First-principles data

Compound, Space group, Method, V/N [A^3/atom], observed
Sn₄S₆TeSe, "R3m, #160", DFT-r2SCAN, 25.5, -
SnGeO4, Cmmm, r²SCAN+rVV10, 10.6, -
ordered Al₀.₅Ga₀.₅N, "P4/mmm, #123", DFT-PBEsol, 8.9, -
Ti₂CN, "Pmmn, #59", PET-OMat-S (machine-learned potential), 9.9, -
CdRh2O4, Fd-3m, SevenNet-l3i5 (machine-learned potential), 12.7, -
ZrPtSi₂, "Pmn2₁, #31", DFT-PBE, 15.9, -
ZrTiC2, R-3m, PET-OMAD-S (machine-learned potential), 11.3, -
cubic barium chloride, "Fm-3m, #225", DFT-PBEsol, 31.4, volume 32.95 Å³/atom (diffraction)
lanthanum orthoantimonate (LaSbO₄), "Cmc2₁, #36", DFT-r2SCAN, 13.6, -
PtNi₂Cu₂Al₅, "P3m1, #156", DFT (LDA), 13.7, -
Al₃In₃SbAs₄P, "Cm, #8", DFT-r2SCAN, 26.1, -
Sb3AlGa2P2As4, Cm, MACE-MPA-0 (machine-learned potential), 24.7, -
HfTaC₂, "R-3m, #166", DFT (LDA), 11.4, -
fcc strontium, -, vdW-DF-cx, 47.8, volume 56.32 Å³/atom (diffraction)
MoCrO5S, Pm, PBE+D3(BJ), 17.2, -
Si₆Ge₅C, "C2, #5", PET-OMat-S (machine-learned potential), 19.5, -
PbSi₂N₄, "Pm, #6", GFN1-xTB (tight binding), 12.7, -
CSi3, P3m1, PET-OMAD-S (machine-learned potential), 14.5, -
Li₂BaMgP₂O₈, "P-3, #147", MACE-MPA-0 (machine-learned potential), 11.6, -
LiSrAl2InP4, P-42m, PBE+D3, 23.6, -
Be3La2As4, P-6m2, DFT-PBE, 24.5, -
Co, Fm-3m, DFT-PBEsol, 10.4, volume 11.13 Å³/atom (diffraction)
LuSiGeNbO8, I-4m2, DFT-PBE, 11.6, -
RbGeCl3, P21/m, DFT-PBEsol, 29.8, volume 30.86 Å³/atom (diffraction)